ScOBr (space group Pmmn) by r2SCAN+D4 => theoretical energy band gap 3.75 eV
Mn$_3$NaO$_6$ (space group C2/m) by DFT-PBE => net magnetic moment μ 0.80 μB per atom
PtC$_2$O$_2$Cl$_2$ (space group Cmcm), gap: HSE06, wavelength: 589, thickness: 500 by r2SCAN+D4 with independent particles and HSE06's gap, at 589 nm => refractive index at 589 nm (for photon energies below the direct gap) 1.83, birefringence at 589 nm (if below the direct band gap) 0.256
KLiZrF6 (space group P4/nmm) by DFT (r2SCAN) => net magnetic moment μ 0.00 μB per atom
AuCuCs$_2$I$_6$ (space group I4/mmm) by DFT (r2SCAN) => net magnetic moment μ 0.00 μB per atom
CoMnP (space group Pnma) by DFT-PBE => net magnetic moment μ 0.99 μB per atom [expt.: net moment = 1.01 μB/atom (from the magnetisation)]
HgNb$_2$TaTi$_4$ (space group I4/mmm) by DFT (r2SCAN) => formation enthalpy 0.05 eV/atom
AlCoO$_3$ (space group R32), non-spin-polarized by r2SCAN+U => calculated density 5.23 g/cc
PtOs$_3$Hf$_6$Sc$_3$Si (space group P6$_3$/mmc) by DFT (r2SCAN) => formation enthalpy -0.62 eV/atom
Tl$_2$LiBr$_6$ (space group P$\bar{1}$) by DFT (r2SCAN) => net magnetic moment μ 0.00 μB per atom
cesium lithium scandium chloride Cs2LiScCl6 (space group #225) by DFT (r2SCAN) => calculated density 3.24 g/cc, energy relative to the most stable decomposition products 6 meV atom⁻¹, cohesive energy E$_c$ 3.86 eV/atom
LaO$_2$ (space group Fm$\bar{3}$m) by DFT-PBE => max. atomic moment 0.49 μ_B, spontaneous magnetization 0.24 T, Fermi-level spin polarization magnitude 100 %, energy change from FM to the most stable non-FM ordering 48 meV per magnetic atom
Sn$_4$In$_2$Au$_3$ (space group P3m1) by DFT (r2SCAN) => V/N 24.6 Å³/atom
Ta$_9$Ni$_2$S$_6$ (space group P$\bar{6}$2m) by r2SCAN+rVV10 => theoretical energy band gap 0.00 eV
RbAlC$_2$N$_4$ (space group I4/mcm) by DFT (r2SCAN) => V/N 16.6 Å³/atom
TaCu$_2$KSe$_4$ (space group Ama2) by DFT (r2SCAN) => net magnetic moment μ 0.00 μB per atom
FeCoF$_6$ (space group P$\bar{1}$) by r2SCAN+U => formation enthalpy -2.37 eV/atom
Re$_3$Ag$_5$O$_{12}$ (space group P$\bar{4}$), non-spin-polarized by DFT (r2SCAN) => formation enthalpy -1.19 eV/atom
antifluorite diberyllium carbide by AFQMC on cohesion (against r2SCAN) => cohesive energy correction ΔE$_{coh}$ from AFQMC -0.18 eV/atom
NH$_4$SnI$_5$ (space group P$\bar{4}$2m) by DFT (r2SCAN) => formation enthalpy -0.42 eV/atom
Li4MnN5 (space group P-3) by DFT-PBE => net magnetic moment μ 0.00 μB per atom
iodine(VII) fluoride (IF$_7$) (space group Aea2) by r2SCAN+rVV10 => formation enthalpy -1.47 eV/atom
Rb2CuO2 (space group Immm) by DFT (r2SCAN) => max. atomic moment 0.41 μ_B, spontaneous magnetization 0.00 T, energy change from FM to the most stable non-FM ordering -2.3 meV per magnetic atom
Ir3S8 (space group R-3) by DFT (r2SCAN) => calculated density 7.53 g/cc, energy relative to the most stable decomposition products -13 meV atom⁻¹, cohesive energy E$_c$ 4.53 eV/atom
PtMnF$_6$ (space group R$\bar{3}$) by DFT (r2SCAN) => V/N 13.2 Å³/atom [expt.: volume = 13.30 Å³/atom (diffraction)]
AlSbTe (space group P31m) by r2SCANh => theoretical min. direct gap 2.66 eV, calculated density 4.07 g/cc
SrSb$_2$O$_4$ (space group C2/c) by r2SCAN+rVV10 => V/N 15.4 Å³/atom
MnSbF8 (space group C2) by r2SCANh => theoretical min. direct gap 3.92 eV, calculated density 4.16 g/cc
ScUS3 (space group Cmcm) by DFT (r2SCAN) => V/N 21.2 Å³/atom
PbHgF6 (space group R-3) by hybrid DFT (HSE06) => theoretical energy band gap 3.08 eV
Au$_2$Cs$_3$Br (space group P4/mmm) by r2SCAN+rVV10 => net magnetic moment μ 0.00 μB per atom
GaCuSi$_2$As$_4$ (space group I$\bar{4}$2m) by hybrid DFT (HSE06) => theoretical energy band gap 0.63 eV